DFT results

PBEsol gives ordered Ba0.5Sr0.5Ga5 in P6/mmm, no. 191 a mean atomic volume of 20.9 Å³/atom.

PBEsol predicts that ordered Ga0.75Al0.25P0.5As0.5 in Pmm2, no. 25 has a mean atomic volume of 21.8 Å³/atom.

PBE predicts that TiSiGe in F222, no. 22 has a mean atomic volume of 15.1 Å³/atom.

Experiment gives InSb (F-43m) at ambient pressure a volume of 33.98 Å³/atom (diffraction). PBE+D3(BJ)+SOC predicts that zinc-blende InSb in F-43m (at 8 GPa) has a mean atomic volume of 30.5 Å³/atom.

PET-OMAD-S+D3(BJ) (machine-learned potential) gives SnPtS2Se2 in Pm, no. 6 (+1.5% biaxial strain in the (001) plane) (remark: doubtful: it relaxed to a cell whose proportions differ from the given one's by over 8%) a mean atomic volume of 19.7 Å³/atom.

Experimentally, NbSi2 (P6422) has a volume of 14.60 Å³/atom (diffraction). PBEsol predicts that C40 niobium disilicide has a mean atomic volume of 14.4 Å³/atom.

GFN1-xTB (tight binding) predicts that CSi7 in Pm (-4.5% uniaxial strain along [100]) has a mean atomic volume of 18.5 Å³/atom.

In the lab, unstrained NaI (Fm-3m) shows a volume of 33.90 Å³/atom (diffraction). LDA predicts that rock-salt sodium iodide (+1.2% biaxial strain in the (001) plane) has a mean atomic volume of 31.4 Å³/atom.